Computed values

band alignment (HSE06, as a correction to r2SCAN+rVV10) predicts that the (100) facet of In(SeO4)(OH) (space group P-1) (against: Si) (remark: about 0.9 eV less on a face of like energy) has a HSE06 hole injection barrier from silicon of 5.28 eV.
r2SCAN meta-GGA gives RuTaO4 (space group Cmmm) a B0 of 249 GPa.
r2SCAN+rVV10 predicts that Ga7As3O18 (space group P2/m) has a B0 of 183 GPa.
r2SCAN meta-GGA predicts that Lu6Y5AgO18 (space group P-1) has a heat of formation of -3.44 eV per atom.
DFT (PBEsol) predicts that HfRuIrIn (space group F-43m) has a net magnetic moment μ of 0.00 Bohr magnetons per atom.
r2SCAN meta-GGA gives the (20-25) facet of Li3Mg2Ni2 (space group R-3m) (NSP calculation) (remark: perhaps lowered by a distortion) a specific surface energy of 0.82 J/m^2.
r2SCAN meta-GGA predicts that Hf2TiAu2B4 (space group Immm) has a calculated electronic band gap of 0.00 eV.
r2SCAN+rVV10 gives the (111) facet of La3ScO (space group Pm-3m) a specific surface energy of 1.17 J/m^2.
r2SCAN meta-GGA predicts that Ca5Ag2Sn4 (space group Pbam) has an atomic volume of 27.1 A^3/atom.
r2SCAN meta-GGA predicts that VNiPt (space group Ama2) has a heat of formation of -0.44 eV per atom.
r2SCAN meta-GGA predicts that CrB2 (space group P6_3/mmc) has an atomic volume of 7.8 A^3/atom. Measurements on CrB2 (P6/mmm) find a volume of 7.82 Å³/atom (diffraction).
HSE06+D3 gives Sb2Se3 (space group C2/m) a calculated smallest direct band-gap energy Eg,dir of 0.85 eV, a calculated Eg (with SOC) of 0.62 eV, a density ρ of 6.18 g/cm^3 and a formation energy with respect to competing phases of 22 meV/atom. Experimentally, Sb2Se3 (orthorhombic, Pnma) has a smallest direct gap of 1.17 eV (298 K) and a density of 5.8 g/cm³. Experimentally, Sb2Se3 (phase not stated) has a band gap of 1.2 eV (direct, approximate).
r2SCAN+rVV10 predicts that NaZnSnPS (space group R3m) has a density ρ of 3.96 g/cm^3, a formation energy with respect to competing phases of 49 meV/atom and a cohesion energy of 3.23 eV per atom.
r2SCAN meta-GGA predicts that K2Ba5Nb8O26 (space group C2/m) has a B0 of 51 GPa.
LDA against the same structure relaxed again gives HfNiAs (space group R3m) (compare: structure) an E − E_ref (LDA, ref: lower-energy structure in the trial report) of 69 meV/atom.
r2SCAN meta-GGA predicts that ScH2Br (space group P-6m2) has a net magnetic moment μ of 0.00 Bohr magnetons per atom.
derived from HSE06, and from the study of a defect (r2SCAN, against HSE06's band edges) gives interstitial H in α-SrSiO3 (space group C2/c) a defect formation energy of hydrogen in the +1 charge state at the hydrogen donor transition level of 2.17 eV.
r2SCAN+rVV10 gives Sc2O3 (space group C2/m) a calculated electronic band gap of 4.35 eV. Experiment gives Sc2O3 (Ia-3) a band gap of 6.0 eV (approximate).
r2SCAN meta-GGA gives IrSi2 (space group Fm-3m) an area-averaged γ of the equilibrium crystal shape (ECS) of 1.13 J/m^2, a flatness of the crystal's equilibrium form of 1, an elongation of the Wulff shape of 1 and an energy of formation of a 5 nm nanocrystal of -0.382 eV per atom.
r2SCAN+U gives YSbO3 (space group R-3) an atomic volume of 19.0 A^3/atom.
r2SCAN meta-GGA predicts that Cd15Zn16AlPTe31 (space group Cm) has a heat of formation of -0.54 eV per atom.
r2SCAN meta-GGA predicts that CaNb2O6 (space group P2_1/c) has a formation energy with respect to competing phases of -31 meV/atom.
HSE06 hybrid DFT gives Sr3Al2N4 (space group Pnna) a calculated smallest direct band-gap energy Eg,dir of 3.09 eV and a calculated Eg (with SOC) of 3.02 eV.
r2SCAN meta-GGA predicts that LaCuSb (space group P6_3/mmc) has a modulus of rigidity (G) of 45 GPa and a Young's modulus of 112 GPa.